DFT results

monoclinic ZrSnPtS6 in Cm, No. 8, nanosheet, 1L by HSE03 => calculated smallest direct gap 2.186 eV, hole mass (harmonic mean over directions) 0.446 m_e
orthorhombic ZrTaN3 in Pnma, No. 62 by r2SCAN+rVV10+SOC (remark: doubtful: the gap is so narrow that the bands may be crossed or inverted) => calculated smallest direct gap 0.169 eV
rhombohedral MgY2GeO6 in R-3, No. 148, (11-20) face, t_film = 10.8 Å by HISS => calculated smallest direct gap 5.876 eV
monoclinic ordered Ga0.25Al0.75P0.5Sb0.5 in Cm, No. 8, (010) face, t_film = 4.1 Å by DFT (r2SCAN) => calculated smallest direct gap 2.166 eV
ZnInNO in Pmc21, (010) surface, 17.4 Å film by HISS+SOC => calculated smallest direct gap 1.850 eV
monoclinic Ba2Si3O8 in P21/c, No. 14, (100) face, t_film = 12.4 Å by HSEsol => calculated smallest direct gap 5.385 eV
rhombohedral Nb2W2O11 in R-3m, No. 166, nanosheet, number of layers: 2 by r2SCAN+rVV10 => calculated smallest direct gap 2.828 eV
Ge2Si10H3, nanosheet, Cl substituted for the outermost H atoms by DFT (LDA) => calculated smallest direct gap 0.955 eV
monoclinic LiBeN in P21/c, No. 14, (001) face, t_film = 4.7 Å by hybrid DFT (HSE06) => calculated smallest direct gap 2.522 eV
RbScS2 in R-3m, (11-20) surface, 7.6 Å film by hybrid DFT (HSE06) => calculated smallest direct gap 3.248 eV
cubic Ba2CaWO6, (110) face, t_film = 11.8 Å by DFT (LDA) => calculated smallest direct gap 2.825 eV [measured: bulk Ba2CaWO6 (I4/m): band gap 3.6 eV (powder, diffuse reflectance)]
orthorhombic Bi3InSe6 in Cmc21, No. 36, (100) face, t_film = 11.5 Å by HSE12s => calculated smallest direct gap 2.221 eV
orthorhombic Al3As2Sb in Pmn21, No. 31, (010) face, t_film = 12.4 Å by DFT (PBEsol) => calculated smallest direct gap 1.082 eV
hexagonal LaScO3 in P-6m2, No. 187, (11-20) face, t_film = 14.8 Å by hybrid DFT (HSE06) => calculated smallest direct gap 2.638 eV [measured: bulk LaScO3 (Pnma): band gap 6.0 eV (onset of optical conductivity)]
orthorhombic MgPb2SSe2 in Imm2, No. 44, (100) face, t_film = 8.1 Å by hybrid DFT (HSE06) => calculated smallest direct gap 2.158 eV
Sc2BiSbTe6 in Pm, sheet, 2 layers by HSEsol => calculated smallest direct gap 0.303 eV
foordite SnNb2O6, (001) face, t_film = 11.1 Å by hybrid DFT (HSE06) => calculated smallest direct gap 3.255 eV
CaMgS2 in Cmcm, (001) surface, 16.4 Å film by PBEsol+D3(BJ) => calculated smallest direct gap 3.097 eV
trigonal MgYAlGe2 in P3m1, No. 156, (11-20) face, t_film = 8.5 Å by DFT (LDA) (remark: doubtful: the gap is so narrow that the bands may be crossed or inverted) => calculated smallest direct gap 0.332 eV
tetragonal ordered Ge0.25Si0.75 in I-42d, No. 122, (110) face, H-capped slab of thickness 3.9 Å by hybrid DFT (HSE06) => calculated smallest direct gap 2.837 eV
monoclinic AsSeCl in P21/m, No. 11 by GW (G₀W₀@PBEsol) => calculated smallest direct gap 1.557 eV
tetragonal SrGeN2 in I-42d, No. 122 by DFT (PBEsol) => calculated smallest direct gap 2.598 eV
InBr3 in C2/m by BEEF-vdW => calculated smallest direct gap 2.477 eV
monoclinic MgB2F8 in C2/m, No. 12, nanosheet, 1L by HSE12s => calculated smallest direct gap 11.34 eV
monoclinic SrIn2I4 in C2/m, No. 12, (100) face, t_film = 18.2 Å by r2SCAN+SOC => calculated smallest direct gap 2.766 eV
BaAgSeF in P4/nmm, (100) surface, 4.3 Å film by hybrid DFT (HSE06) => calculated smallest direct gap 2.088 eV
orthorhombic ordered Hf0.5Ti0.5Se2 in Imma, No. 74, (110) face, t_film = 12.9 Å by hybrid DFT (HSE06) => calculated smallest direct gap 0.669 eV
monoclinic SnGe5 in P21/m, No. 11, (010) face, H-capped slab of thickness 4.1 Å by hybrid DFT (HSE06) => calculated smallest direct gap 2.662 eV
hexagonal BaTlSb in P63mc, No. 186, (10-10) face, t_film = 4.2 Å by hybrid DFT (HSE06) => calculated smallest direct gap 1.088 eV
tetragonal BaAgSF in P4/nmm, No. 129, (100) face, t_film = 4.2 Å by HISS => calculated smallest direct gap 2.577 eV
orthorhombic Ca3Cu2O5 in Immm, No. 71, (010) face, t_film = 7.6 Å by hybrid DFT (HSE06) => calculated smallest direct gap 0.665 eV
monoclinic PbSnS2 in C2/m, No. 12, (010) face, t_film = 10.3 Å by hybrid DFT (HSE06) => calculated smallest direct gap 0.165 eV